We ran PET-OMat-S (machine-learned potential) on Pd₁₅AgSn₄ in P4/mmm, #123 and found that its Voigt–Reuss–Hill shear modulus is 46.01 GPa, its Young's modulus E in the Hill approximation is 124.6 GPa, its elastic modulus C11 is 180.3 GPa, its elastic modulus C12 is 123.6 GPa, its elastic modulus C13 is 124.0 GPa and its elastic modulus C33 is 179.6 GPa.

Experiment gives HgB2C8N8 (P-3m1) at ambient pressure a = 7.817, c = 6.017 Å. When HgB2C8N8 in P-3m1 (at 1.5 GPa) is calculated with HSE06+D3, the lattice constant a is 7.676 angstrom, the unit cell dimension c is 5.803 angstrom, the density is 2.414 g/cm^3, the average nearest-neighbor distance is 1.256 angstrom, the d_min(C–first shell) is 1.148 angstrom and the maximum distance from C to its first-shell neighbors is 1.151 angstrom.

When Ca₄Ni₄Al in C2/m, #12 is calculated with PBEsol, the lowest optical phonon frequency at Γ (imaginary shown as negative) is 100.1 cm⁻¹.

We ran HSE06 on CoCu₆Al₇ in P2/m, #10 (+0.75% biaxial strain parallel to (001)) and found that its atomic volume is 12.9 A^3/atom.

We ran r²SCAN on Sc₂O₂Se in P3̄m1, #164 and found that its orientationally averaged effective hole mass (harmonic average) is 0.482 m₀.

When GdYIn2Al4 in P4/mmm is calculated with HSE12s, the N(E) within ~0.2 eV of EF is 0.343 states/eV per atom, the spin polarization near the Fermi level is -5.99 %, the Voigt–Reuss–Hill shear modulus is 53.33 GPa, the Young's modulus E in the Hill approximation is 127.7 GPa, the elastic modulus C11 is 139.4 GPa and the elastic modulus C12 is 35.51 GPa.

We ran PBEsol on Mo₂Co₃Ag₂ in R3m, #160 and found that its theoretical Eg is 0.00 eV.

We ran PET-OMat-S (machine-learned potential) on Ir3Mg4 in R-3m (remark: doubtful: it relaxed to a cell whose proportions differ from the given one's by over 8%; without LO-TO splitting) and found that its highest optical phonon frequency at Γ is 324 cm⁻¹.

When V₆CSe₂ in C2/m, #12 is calculated with PET-OMat-S (machine-learned potential), the bulk modulus B0 is 159 GPa.

When Ta₂WSiC₄ in P3m1, #156 (+2.25% biaxial strain parallel to (0001)) is calculated with HSE06, the N(E) within ~0.2 eV of EF is 0.402 states/eV per atom.

We ran PBEsol on MgCd₄O₅ in I4/m, #87 (+1% uniaxial deformation along [100]) and found that its atomic volume is 12.4 A^3/atom.

We ran GFN1-xTB (tight binding) on beta-tin Si in I41/amd and found that its N(E) within ~0.4 eV of EF is 0.531 states/eV per atom and its relative energy vs. the Pm3̄m polymorph is 150.9 meV atom⁻¹.